First-principles data

Crystal, Symmetry, Case, Method, Result, experiment
RbAgF3, "Pm-3m, No. 221", -0.5% uniaxial strain along [111], DFT (PBEsol), cell volume per atom 16 Å³/atom, unstrained RbAgF3 (I4/mcm): volume = 16.94 Å³/atom (diffraction)
FeCoB2, I-4m2, -, MACE-MPA-0 (machine-learned potential), B_0 242 GPa, -